compound  space group  system  functional  remark  result  expt.
InN  F-43m  neutral In vacancy, 32-atom cell, N-rich  vdW-DF-cx  doubtful: it includes the strain energy of another functional's geometry  defect formation energy 6.19 eV  -
trigonal SnSi2CGe2  P3m1  (11-20) facet, 3.8 Å thick layer  PBEsol  -  average nearest-neighbor distance 2.129 Å; slab thickness d between the centres of the outermost atoms 2.761 Å; shortest nearest-neighbor distance 1.796 Å  -
trigonal VMoS3Se  P3m1  Nb_{V}, 1 out of 4  vdW-DF  -  DOS near E_F (about ±0.4 eV) 0.260 states/eV per atom; spin polarization near E_F -14.71 %; total magnetic moment per cell 3.217 Bohr magnetons; maximum local spin moment 0.890 Bohr magnetons  -
trigonal GaInBAs3  P3m1  neutral Ga_{In}, 24 atoms per supercell, pure elements as reference  PBE  -  defect formation energy -0.62 eV  -
AlTi2C MAX phase  -  neutral V_{Al}, 32-atom simulation cell  PBEsol  -  DOS near E_F (about ±0.4 eV) 0.499 states/eV per atom  -
Cu3Au-type InLa3  -  (111) facet, 5.9 Å thick layer  PET-OMat-S (machine-learned potential)  -  surface formation energy 0.62 J m-2  -
hexagonal AlNbTiC  P-6m2  -  r2SCAN  -  lattice parameter a 3.068 Å; lattice parameter c 13.89 Å  -
trigonal NbHf2N3  P-3m1  (10-10) facet, 11.0 Å thick layer  PBE  -  vacuum work function 4.13 eV  -
3R-NbSe2  R3m  sheet, 3 layers  PBE+D3(BJ)  -  average nearest-neighbor distance 2.596 Å; vertical distance between the top and bottom atoms 15.86 Å; mean layer spacing 6.240 Å  -
wurtzite GaP  -  (10-10) facet, 6.7 Å thick layer  GLLB-SC  -  theoretical electronic band gap 2.57 eV  GaP (P63mc): band gap = 2.19 eV (nanostructure, film, 10 K, photoluminescence excitation)
trigonal ordered In0.5Ga0.5As  P3m1  (11-20) facet, 8.4 Å thick layer  PBE  -  conduction band minimum below the vacuum level 4.00 eV  -
tetragonal NiCoIrSi6  I4mm  (100) facet, 7.7 Å thick layer  PBEsol  -  vacuum work function 4.89 eV  -